Task: estimate the optB88-vdW result for Sn2Sb2Te3S2 [#8].
Answer: calculated energy band gap 0.24 eV

Q: What does DFT-r2SCAN give for Ba3RhC3N3 [#176] ([11-20] axis strained uniaxially by +0.8%)?
A: The calculated energy band gap is 0.55 eV.

Q: What does mBEEF give for SrScS2 [#166] (cell parameters taken from CaScS2)?
A: The calculated energy band gap is 0.00 eV.

Q: What does DFT-HSE06 give for SnPtS4 [#109]?
A: The calculated energy band gap is 0.00 eV.

Task: estimate the DFT (LDA) result for Lu6Ga2N [Fm-3m].
Answer: calculated energy band gap 0.00 eV

Task: estimate the DFT-HSE06 result for CuNb2O6 [#12] (remark: not the ground state).
Answer: calculated energy band gap 3.38 eV
Experiment gives CuNb2O6 (phase not stated) a band gap of 1.9 eV.

Q: What does DFT-HSE06 give for LaV2O6 [C2/m]?
A: The calculated energy band gap is 0.00 eV.

Task: estimate the DFT-HSE06 result for tetragonal InTe [I4/mcm].
Answer: calculated energy band gap 0.36 eV
Experimentally, it has a band gap of 0.4 eV (tetragonal TlSe-type, 77 K, scanning tunnelling spectroscopy).

Q: What does HSE06+D3(BJ) give for BiSb3As4S4 [#8]?
A: The calculated energy band gap is 0.00 eV.

Task: estimate the DFT-HSE06 result for chalcopyrite CdSnAs2.
Answer: calculated energy band gap 0.28 eV
When it is measured, the band gap is 0.26 eV (chalcopyrite).

Q: What does DFT-PBEsol give for ScTaCoZn [#99]?
A: The calculated energy band gap is 0.00 eV.

Task: estimate the evGW@r2SCAN result for Ag2ZrCl6 [R-3].
Answer: calculated energy band gap 5.46 eV

Task: estimate the HSE12s result for cubic antiperovskite Ca3GeO (+3% equibiaxial strain in (001), other strain components zero).
Answer: calculated energy band gap 0.34 eV
Measurements on unstrained Ca3GeO (Imma) find a band gap of 0.8 eV (powder, diffuse reflectance).

Q: What does r2SCANh give for In4AlP3SbAs [#9] (P1 atomic arrangement with 100% mixed pairs)?
A: The calculated energy band gap is 1.30 eV.

Q: What does DFT-r2SCAN give for SrFeBi2O6 [R3] (+3% uniaxial strain along [0001], other dimensions held)?
A: The calculated energy band gap is 0.00 eV.

Q: What does DFT (LDA) give for Mg3Hg4Se2Te5 [R3m] (-1.6% uniaxial strain along [0001])?
A: The calculated energy band gap is 0.00 eV.